Simulation summary

Formula	Space group	System	Theory	Cell volume per atom [Å³ per atom]	expt.
BV2	P-3m1, #164	-	DFT (LDA)	10.8	-
ZnTe	F-43m	at 1.5 GPa	bond-order (force field)	26.7	ZnTe (F-43m) at ambient pressure: volume = 28.08 Å³/atom (diffraction)
Ni3Pb2Se2 shandite	-	-	DFT-PBEsol	18.2	volume = 18.59 Å³/atom (diffraction)
SnSiO4	I-4, #82	-	DFT (r2SCAN)	17.9	-
rhombohedral perovskite potassium niobium oxide	-	-	PET-OMAD-S (machine-learned potential)	12.9	KNbO3 (P4mm): volume = 12.98 Å³/atom (diffraction)
Ba	Im-3m	at 1.5 GPa	DFT-PBEsol	50.8	Ba (Im-3m) at ambient pressure: volume = 63.44 Å³/atom (300 K, diffraction)
intermetallic TiTaRhAl	P4mm, #99	-	DFT-PBEsol	15.5	-
fcc calcium metal	Fm-3m, #225	-	DFT-PBEsol	40.6	volume = 43.34 Å³/atom (diffraction)
CuAu-ordered Ga2PAs	P-4m2, #115	-	PET-MAD-S 1.6+D3(BJ) (machine-learned potential)	21.2	-
CsAu	Pm-3m	-1.2% biaxial strain in the (110) plane	RPBE+D3	45.6	unstrained CsAu (Pm-3m): volume = 38.60 Å³/atom (293 K, diffraction)
hafnium molybdenum nitride HfMoN2	P-6m2, #187	-	DFT (r2SCAN)	10.8	-
nickel disilicide	Fm-3m, #225	under 10 GPa	DFT (r2SCAN)	12.3	NiSi2 (Fm-3m) at ambient pressure: volume = 13.17 Å³/atom (diffraction)
rubidium platinum telluride Rb2PtTe2	Immm, #71	-	PET-OMat-S+D3(BJ) (machine-learned potential)	34.1	-
hexagonal close-packed yttrium	-	+0.5% isotropic strain within the (0001) plane	PET-OMat-S (machine-learned potential)	33.1	unstrained Y (P63/mmc): volume = 33.01 Å³/atom (diffraction)
mercury zinc sulfide HgZnS2	R3m, #160	-	DFT-PBEsol	22.2	-
intermetallic NbCo2Al	P4/mmm, #123	-	DFT (LDA)	12.1	-
2H-SiC	P63mc	-2.4% uniaxial strain along [0001]	revPBE	10.5	unstrained SiC (P63mc): volume = 10.34 Å³/atom (diffraction)
intermetallic CsBi	P4/mmm, #123	-	DFT-PBE	41.3	-
Cr3Si-type Mo3Al	-	-	DFT (r2SCAN)	15.1	-
Al3P2N	Cmc21, #36	-	PET-OMat-S (machine-learned potential)	16.6	-
Nb4Ru2CN	P-3m1, #164	-	DFT-PBEsol	13.5	-
gamma-molybdenum monocarbide	-	-	DFT-PBEsol	10.2	-
CsCl-type AuZn	-	+1% uniaxial strain parallel to [111]	DFT-PBEsol	15.4	unstrained AuZn (Pm-3m): volume = 16.23 Å³/atom (diffraction)
Zn2STe	P3m1, #156	-	DFT (LDA)	23.1	-